First-principles data

hexagonal Au1 La1 Sb1(10-14) slab (P6_3/mmc) by DFT (r2SCAN) (remark: on (10−14), C next to La, H to Au and La) → CH4 dissociation barrier relative to the adsorbed molecule at the r2SCAN level 1.21 eV, r2SCAN E_act for surface dissociation of CH4 (gas-phase initial state) 0.929 eV, DFT-r2SCAN energy of side-by-side CH4 dissociation products 0.55 eV, r²SCAN transition state energy for dissociative chemisorption of CH4 0.93 eV
orthorhombic La1 Pm2 Si4 (Immm) by DFT (r2SCAN) → shear modulus of elasticity 62 GPa, Young's modulus of elasticity 150 GPa
orthorhombic Hf3 Mg1 Pt2 (Pmc2_1) by DFT (r2SCAN) → incompressibility 132 GPa
MgTiN2 (R-3m), (10-14) surface by DFT (PBEsol) → surface formation energy 1.2 J m-2
cubic Ga16 Ru7 Sc6(210) slab (Fm-3m) by r2SCAN+rVV10 → surface formation energy 1.8 J m-2
monoclinic Mg8 Tl1 (C2/m) by DFT (r2SCAN) → average volume per atom 23 A^3/atom
NiAs-type VP (P6_3/mmc) by r2SCAN+rVV10 → magnetic moment 0.0 μ_B/atom
tetragonal Cu1 Ge1 Zr4 (P4/mcc) by DFT (r2SCAN) → shear modulus of elasticity 29 GPa, Young's modulus of elasticity 80 GPa
TaFeB3 (Cmcm) by DFT (r2SCAN) → average volume per atom 9 A^3/atom
hexagonal Al1 Hf1 Ti1 (P6_3/mmc) by DFT (r2SCAN) → shear modulus of elasticity 78 GPa, Young's modulus of elasticity 191 GPa
MgRuGa (Cmcm) by DFT (r2SCAN) → shear modulus of elasticity 57 GPa, Young's modulus of elasticity 136 GPa
monoclinic LiMnO2 (C2/m) by DFT (r2SCAN) → magnetic moment 0.0 μ_B/atom
triclinic Cd15 Mg8 S24 Sn1 (P1) by r2SCANh → average volume per atom 25 A^3/atom
orthorhombic Ge5 Ni3 Pr2 (Ibam) by DFT (r2SCAN) → density ρ 7.89 g/cm3, formation energy ΔEcp relative to the most competing phases 12 meV atom⁻¹, electronic DOS g(EF) 0.30 per eV per atom
triclinic As16 Hg7 Ru1 (P1) by r2SCAN+rVV10 → incompressibility 38 GPa
α-Y2TiO5 by G₀W₀@r2SCAN, before the exciton → computed G0W0 band gap without excitonic effects 5.80 eV
alpha-Ge3N4 by hybrid DFT (HSE06) → computed smallest direct band-gap energy Eg,dir 3.88 eV, bandgap calculated with spin–orbit coupling (SOC) 3.83 eV, density ρ 5.25 g/cm3, formation energy ΔEcp relative to the most competing phases -87 meV atom⁻¹ [expt.: density = 5.25 g/cm³ (α)]
tetragonal Fe1 Ga2 Pd9 (P4/mmm) by DFT (r2SCAN) → average volume per atom 15 A^3/atom
tetragonal In1 La5 Se4(310) slab (I4/m) by r2SCAN+rVV10 → surface formation energy 0.7 J m-2
monoclinic Ag3 Ir4 Li1 O32 S8 (C2/m) by hybrid DFT (HSE06) → formation energy from the elements -1.1 eV atom⁻¹
cubic Mg3 Se4 Zn1 (P-43m) by r2SCAN+rVV10 → magnetic moment 0.0 μ_B/atom
orthorhombic Ag20 Au15 Mn1 (Pmm2) by DFT (r2SCAN) → incompressibility 122 GPa
triclinic Na1 P2 S6 Tb1 (P-1) by an optimally tuned hybrid (PBE-based) (remark: 4f levels left out) → offset of the lowest direct gap above the band gap, calculated with the optimally tuned hybrid 0.02 eV, tuned percentage of short-range HF exchange 30.2 %, spread of the Wannier function used for tuning 2.24 Å²
gamma-GaSe (R3m) by r2SCAN+rVV10 → incompressibility 32 GPa [expt.: GaSe (P-6m2): bulk modulus = 35.5 GPa (synchrotron X-ray diffraction in a diamond anvil cell)]